Computed values

Task: estimate the PET-OMat-S (machine-learned potential) result for orthorhombic In<sub>6</sub>NSb<sub>5</sub> [Pmmm].
Answer: frequency of the lowest Γ-point optical mode (negative values denote imaginary frequencies) -214.3 cm⁻¹

Task: estimate the HSE06 hybrid DFT result for monoclinic Ba<sub>2</sub>MnP<sub>2</sub>O<sub>8</sub> [C2/m] (+1.6% biaxial strain in the (001) plane).
Answer: mean atomic volume 17 A^3/atom
Experiment gives unstrained Ba2MnP2O8 (P21/c) a volume of 14.89 Å³/atom (diffraction).